Calculated properties

HfSSe, sheet by r2SCAN => valence band maximum below the vacuum level 6.15 eV
Sc2InGaO6 in R3 by PBE => volume 11.8 Å3/atom
PbSn4SeTe4 in I4mm by PBE => cell parameter a 4.518 angstrom, unit cell dimension c 32.12 angstrom, calculated density 6.439 g/cm3, mean distance to the closest neighbouring atom 3.036 angstrom, min. internuclear distance 2.870 angstrom
monoclinic Mg1 O3 Zn2 in Cm, #8, gallium replacing zinc (Ga_Zn) (site 3 of 4), 12.5% Ga by PBE => calculated largest Eg near the Fermi energy 1.254 eV, calculated occupied-unoccupied gap 0.000 eV [expt.: Mg1 O3 Zn2 (alloy, P63mc): band gap = 3.99 eV (film, optical transmission)]
Hf6FeGa2 in P-62m by PBEsol => electronic DOS in a window of about ±0.4 eV centered on the Fermi energy 0.986 states/eV per atom
MoSn2 in P6222 by HSE06 (remark: doubtful: the step to a band edge, which was taken from another method's bands, may not hold here) => calculated Eg (direct) 0.864 eV
PbWS4 in I41/a, (001) surface, 3.9 Å film by r2SCAN => calculated Eg (direct) 1.314 eV
CaZn5 in P6/mmm by PBEsol => volume 16.8 Å3/atom
monoclinic Cd3 Ga1 Ge1 In1 O8 in Cm, #8 by LDA => effective mass of electrons 0.17 mₑ
(010) orthorhombic Nb2 W3 surface in Fmmm, #69, 4.5 Å film by PBEsol => workfunction 4.63 eV
rhombohedral Al1 In1 O3 in R32, #155 by r2SCAN (remark: doubtful: it includes the strain energy of another functional's geometry) => ΔEf -2.45 eV per atom
Mo4Se4TeS3 in Cm, As substituting for Se (site 1 of 4), 1 in 8 by GFN1-xTB (tight binding) => calculated largest Eg near the Fermi energy 0.408 eV, calculated occupied-unoccupied gap 0.000 eV
tetragonal C2 Hf1 Zr1 in P4/mmm, #123 by r2SCAN => electronic DOS in a window of about ±0.4 eV centered on the Fermi energy 0.136 states/eV per atom
FeNiI4, Te substituting for I (next to 3 Ni) in a sheet, 6.25% Te by revPBE => workfunction 4.71 eV
Ca2MgPtPd in Imm2 by PBE => ΔEf -0.77 eV per atom
(110) tetragonal silver indium selenide surface, 10.7 Å film by PBE => electron affinity 4.61 eV
cubic Li3As (lithium arsenide) in Pm-3m, #221, (111) facet, 6.8 Å film by RPBE => electronic DOS in a window of about ±0.2 eV centered on the Fermi energy 0.390 states/eV per atom
rhombohedral Hf1 I2 N2 Zr1 in R3m, #160, 2D slab, 2 layers by HSEsol (remark: doubtful) => valence band maximum below the vacuum level 5.51 eV
monoclinic C6 Mo1 Si2 Ti3 in C2, #5, neutral silicon monovacancy (V_Si), 36-atom cell, from the pure elements by LDA (remark: doubtful: it includes the strain energy of another functional's geometry) => formation enthalpy 4.05 eV
trigonal Rb2SnF6 (rubidium hexafluorostannate) in P-3m1, #164, (10-10) facet, 10.7 Å film by LDA (remark: doubtful: it includes the strain energy of another functional's geometry) => surface formation energy 0.25 J/m2
HfZr, (11-20) film, about 8 Å thick, with Ga for the outermost Hf by PBEsol => workfunction 3.60 eV
Bi2Te2Se in R3m, neutral Te-on-Se antisite, 35-atom cell, from the pure elements by PBE+D3(BJ) => formation enthalpy 0.31 eV
orthorhombic Au1 Bi1 Co1 In1 in Pmn21, #31 by PET-OMat-S (machine-learned potential) (remark: doubtful: it relaxed to a cell whose proportions differ from the given one's by over 8%) => volume 21.1 Å3/atom
rhombohedral Li1 Na1 Nb2 O6 in R3, #146 by revPBE (remark: doubtful: it includes the strain energy of another functional's geometry) => ΔEf -2.56 eV per atom